Task: estimate the HSE06 hybrid DFT result for SrPdTl (space group P-62m, #189).
Answer: calculated E_gap 0.00 eV

Q: What does LC-ωPBE give for CsGeO6Br (space group P312, #149)?
A: The calculated E_gap is 9.07 eV.

Q: What does DD-r2SCANH give for GaNbO4 (gallium orthoniobate) (space group Pnc2, #30)?
A: The calculated E_gap is 5.16 eV.

Q: What does DSH give for CsYbF3 (space group Pm-3m, #221) (remark: 4f levels left out)?
A: The calculated E_gap is 12.69 eV.

Q: What does GGA-PBEsol give for Ru2AgCu5 (space group P3m1, #156) (+3% uniaxial strain along [0001], other dimensions held)?
A: The calculated E_gap is 0.00 eV.

Task: estimate the GGA-PBEsol result for NaIn4I5 (space group R-3m).
Answer: calculated E_gap 1.06 eV

Q: What does PBEsol+DMFT give for MgCo2BiO6 (space group R3, #146) (-3% biaxial strain in the (0001) plane)?
A: The calculated E_gap is 0.00 eV.

When GaAlO3 (alloy, R-3c) is measured, the band gap is 6.45 eV (film, XPS energy-loss onset).
Q: What does HSE06 hybrid DFT give for GaAlO3 (space group Pnma)?
A: The calculated E_gap is 4.61 eV.

Q: What does HSE06 hybrid DFT give for ScInO3 (space group R-3, #148)?
A: The calculated E_gap is 4.55 eV.

Task: estimate the rev-vdW-DF2 result for Nb4FeIr3 (space group I4/mmm, #139).
Answer: calculated E_gap 0.00 eV

Task: estimate the HSE06 hybrid DFT result for Y3RhAgPdGa3 (space group P-6) (+1.5% uniaxial strain along [11-20], other dimensions held).
Answer: calculated E_gap 0.00 eV

Task: estimate the BEEF-vdW result for GdCu2Ge2 (space group I4/mmm, #139).
Answer: calculated E_gap 0.00 eV

Task: estimate the GGA-PBEsol result for Ti5Mo4 (space group P-3m1, #164) (+2.4% biaxial strain in the (10-10) plane, other dimensions held).
Answer: calculated E_gap 0.00 eV

Task: estimate the sX-LDA result for HfIr (space group P4/mmm, #123).
Answer: calculated E_gap 0.00 eV

Q: What does HSE06 hybrid DFT give for beta-aluminium titanate (space group Cmcm, #63) (-1% uniaxial strain along [001])?
A: The calculated E_gap is 4.69 eV.

Task: estimate the HSE06 hybrid DFT result for NbHf2Se2Te4 (space group P3m1) (on the lattice of NbMo2Se2Te4).
Answer: calculated E_gap 0.00 eV